Simulation summary

Q: What does r2SCAN give for Ta5WMo6 (space group Immm)?
A: The average volume per atom is 16.5 Å3/atom.

Task: estimate the SevenNet-0 (machine-learned potential) result for InGaCdO4 (space group R3m).
Answer: average volume per atom 13.3 Å3/atom

Q: What does PBEsol give for SSn3 (space group No. 25)?
A: The average volume per atom is 26.0 Å3/atom.

Task: estimate the rev-vdW-DF2 result for ScGeTe4 (space group Cmc21) (at 1.5 GPa).
Answer: average volume per atom 27.8 Å3/atom

Task: estimate the HSE06 result for magnesium aluminate spinel (space group No. 227) (+0.75% uniaxial strain along [111]).
Answer: average volume per atom 9.5 Å3/atom
Experiment gives unstrained MgAl2O4 (Fd-3m) a volume of 9.87 Å³/atom (diffraction).

Task: estimate the PBEsol result for thortveitite-type In2Ge2O7 (space group C2/m) (-2.4% biaxial strain in the (100) plane).
Answer: average volume per atom 12.8 Å3/atom
When unstrained In2Ge2O7 (C2/m) is measured, the volume is 12.73 Å³/atom (300 K, diffraction).

Q: What does BEEF-vdW give for rhombohedral CuLaO3?
A: The average volume per atom is 12.0 Å3/atom.
Experimentally, it has a volume of 11.54 Å³/atom (diffraction).

Task: estimate the SevenNet-0 (machine-learned potential) result for Al2CuIr (space group No. 67) (at 3 GPa).
Answer: average volume per atom 13.4 Å3/atom